Simulation summary

Q: What does HSE06 give for Sc5BN6 in P2/m, #10?
A: The volume per atom is 10.6 Å3/atom.

Q: What does PET-OMAD-S (machine-learned potential) give for Sc2YN3 (scandium yttrium nitride) in Pmmn, #59?
A: The volume per atom is 12.2 Å3/atom.

Q: What does rVV10 give for gallium(III) arsenide in P4/nmm, #129?
A: The volume per atom is 22.3 Å3/atom.
As measured, GaAs (F-43m) has a volume of 22.59 Å³/atom (diffraction).

Q: What does PBEsol give for Zr4TiIn intermetallic in P4/mmm, #123?
A: The volume per atom is 21.1 Å3/atom.

Q: What does HSE06 give for Ti2ZnN in P63/mmc (-1.2% uniaxial strain along [1-100])?
A: The volume per atom is 12.9 Å3/atom.

Q: What does PBEsol give for B2NP in Pmc21 (-3.6% biaxial strain in the (100) plane)?
A: The volume per atom is 8.1 Å3/atom.

Task: estimate the BEEF-vdW result for TaTiRu6 in P4/mmm.
Answer: volume per atom 14.6 Å3/atom

Q: What does MS-PBEl give for Y2CuAl intermetallic in Fm-3m, #225?
A: The volume per atom is 22.9 Å3/atom.

Q: What does LDA give for KCaCoH6 in F-43m?
A: The volume per atom is 10.2 Å3/atom.

Q: What does BEEF-vdW give for BaZnAgGe2 in I-4m2?
A: The volume per atom is 23.6 Å3/atom.

Task: estimate the r2SCAN result for rock salt indium(III) nitride in Fm-3m, #225 (-1% uniaxial strain along [111]).
Answer: volume per atom 12.5 Å3/atom
Measurements on unstrained InN (P63mc) find a volume of 15.39 Å³/atom (diffraction).

Q: What does PBEsol give for BaSrCu4O4 (barium strontium copper oxide) in I-4m2, #119?
A: The volume per atom is 15.3 Å3/atom.

Q: What does rev-vdW-DF2 give for VPd2Au intermetallic in P4/mmm, #123?
A: The volume per atom is 15.2 Å3/atom.

Q: What does r2SCAN+rVV10 give for Sr2ZnI6 in C2/m?
A: The volume per atom is 36.6 Å3/atom.

Task: estimate the r2SCAN result for Ga2Al3P4As in Imm2.
Answer: volume per atom 20.9 Å3/atom

Q: What does PBEsol give for PdCu4Sb (palladium copper antimonide) in F-43m, #216 (at 4 GPa)?
A: The volume per atom is 13.2 Å3/atom.

Q: What does LDA give for NbAl5 intermetallic in Amm2, #38?
A: The volume per atom is 15.9 Å3/atom.

Q: What does r2SCAN give for Sr2Lu2Cu2Se3S3 in Cm, #8?
A: The volume per atom is 22.4 Å3/atom.

Q: What does TM give for HfScPdAu3 in Imm2?
A: The volume per atom is 17.6 Å3/atom.

Task: estimate the PBEsol result for MgZn2In2O6 (magnesium zinc indium oxide) in R3m, #160 (+2% biaxial strain in the (11-20) plane).
Answer: volume per atom 13.0 Å3/atom

Q: What does LDA give for MgBi2ZrO6 in R-3?
A: The volume per atom is 13.2 Å3/atom.

Q: What does PET-OMat-S (machine-learned potential) give for Ga4AlP2As3 in R3m, #160?
A: The volume per atom is 22.6 Å3/atom.

Q: What does r2SCAN give for Ag2ZnGeTe4 in I-42m, #121?
A: The volume per atom is 30.6 Å3/atom.

Task: estimate the WC result for Rb2GaAlO4 (rubidium gallium aluminum oxide) in I-4, #82.
Answer: volume per atom 15.7 Å3/atom